Computed values

We ran HSE06+D3(BJ) on InGa2Te2Se (Cm) and found that its calculated E_gap is 1.6 eV.

When monoclinic HfAg2In (P2/m) is calculated with BEEF-vdW, the formation energy from the elements is 0.0 eV/atom.

We ran r²SCAN+rVV10 on tetragonal ZrVNi2Ge4 (P4mm) and found that its DOS within ~0.2 eV of EF is 0.437 states/eV per atom, its spin polarization ratio near the Fermi energy is -30.30 % and its largest single-site spin moment (m_max) is 0.916 μB.

When tetragonal RuPt2Ag (P4/mmm) is calculated with GGA-PBEsol, the bulk modulus B is 232 GPa.

We ran HSE06 hybrid DFT on MgZn3Se3Te (P3m1) and found that its formation energy from the elements is -0.9 eV/atom.

When monoclinic TaTiGe2Si2 (C2) is calculated with GGA-PBEsol, the volume is 15 Å3/atom.

We ran SevenNet-l3i5 (machine-learned potential) on rhombohedral VPbO2 (R-3m) (+2% uniaxial strain along [11-20]) and found that its frequency of the lowest Γ-point optical mode (negative values denote imaginary frequencies) is 47.95 cm⁻¹.

We ran SCAN on orthorhombic Pb2HgSnS4 (Pmm2) (remark: doubtful: it includes the strain energy of another functional's geometry) and found that its formation energy from the elements is -0.4 eV/atom.

We ran MACE-MPA-0 (machine-learned potential) on rhombohedral Al6WO12 (R-3) and found that its bulk modulus B is 211 GPa.

When trigonal NaLi2LaP2 (P-3m1) is calculated with PET-OMat-S+D3(BJ) (machine-learned potential), the bulk modulus B is 58 GPa.

When tetragonal CaCuRuGe2 (I-4m2) is calculated with r2SCAN meta-GGA (remark: without LO-TO splitting), the top zone-centre optical mode is 255 cm⁻¹.

When trigonal Pt3Au2 (P-3m1) is calculated with HSE06 hybrid DFT (remark: without LO-TO splitting), the top zone-centre optical mode is 154 cm⁻¹.

When CaAgBi (F-43m) is calculated with r²SCAN-L, the volume is 28 Å3/atom.

We ran GGA-PBEsol on orthorhombic Y2ScInN4 (Cmmm) (remark: without LO-TO splitting) and found that its top zone-centre optical mode is 616 cm⁻¹.

We ran GGA-PBEsol on monoclinic InGa2AlSb2As2 (Cm) and found that its Voigt–Reuss–Hill shear modulus is 31.22 GPa, its aggregate Young's modulus Y (VRH) is 78.97 GPa, its Poisson's ratio (Voigt–Reuss–Hill average) is 0.265, its estimated Vickers hardness (empirical correlation) is 4.714 GPa, its longitudinal wave velocity of the polycrystalline aggregate is 4.334 km/s and its polycrystalline transverse sound velocity is 2.451 km/s.

We ran r2SCAN meta-GGA on antiperovskite Ca3SnO (-3% uniaxial strain along [111]) and found that its volume is 22 Å3/atom. In the lab, unstrained Ca3SnO (Pm-3m) shows a volume of 22.59 Å³/atom (diffraction).

When tetragonal CdSnSe2 (P4/mmm) is calculated with DFT-LDA, the DOS within ~0.4 eV of EF is 0.193 states/eV per atom and the alloy formation enthalpy from the Fm-3m parent compounds CdSe and SnSe is 6.924 meV/atom.

We ran r²SCAN+D3(BJ)-ATM on orthorhombic CsZn2GaSe4 (I222) and found that its frequency of the lowest Γ-point optical mode (negative values denote imaginary frequencies) is -42.07 cm⁻¹, its average high-frequency dielectric constant is 4.941 and its direction-averaged n(0) is 2.223.

We ran GGA-PBEsol on hexagonal ordered Cs0.5Rb0.5I (P-6m2) and found that its average high-frequency dielectric constant is 2.893, its direction-averaged n(0) is 1.701 and its extraordinary minus ordinary refractive index is 0.057.

We ran HISS on tetragonal YNbGe (P4/nmm) (remark: without LO-TO splitting) and found that its top zone-centre optical mode is 261 cm⁻¹.

We ran PBEsol0 on antiperovskite Mg3NAs (Pm-3m) and found that its calculated E_gap is 3.0 eV.

When rhombohedral NiZrO3 (R-3) is calculated with evGW0@r²SCAN, the calculated E_gap is 5.0 eV.

We ran r²SCAN+rVV10 on tetragonal Au3Al2 (I4/mmm) (remark: doubtful: it includes the strain energy of another functional's geometry) and found that its formation energy from the elements is -0.3 eV/atom.

When tetragonal Cu4S3O (I-42m) is calculated with HSE06 hybrid DFT, the volume is 16 Å3/atom.

We ran r2SCAN meta-GGA on tetragonal Ti2TaNi (P4/mmm) and found that its volume is 15 Å3/atom.

We ran MACE-MPA-0 (machine-learned potential) on rhombohedral ZnHgTi2O6 (R3) and found that its bulk modulus B is 147 GPa.

We ran r2SCAN meta-GGA on orthorhombic Hg2Mg2STe2Se (Amm2) and found that its volume is 30 Å3/atom.

When monoclinic Na2BiInSe4 (P2/m) is calculated with HSE06 hybrid DFT, the calculated E_gap is 1.3 eV.

When tetragonal HfZr5N6 (P4/mmm) is calculated with GGA-PBEsol, the bulk resistivity at room temperature is 12 μΩ-cm.

We ran r2SCAN meta-GGA on monoclinic lithium triniobate (LiNb3O8) (C2/c) and found that its volume is 11 Å3/atom. Experiment gives LiNb3O8 (P21/c) a volume of 11.39 Å³/atom (diffraction).

We ran BEEF-vdW on CdNbNi2 (P4/mmm) and found that its bulk modulus B is 129 GPa.

We ran PET-OMat-S (machine-learned potential) on tetragonal WPtAl (P4/nmm) (remark: without LO-TO splitting) and found that its top zone-centre optical mode is 301 cm⁻¹.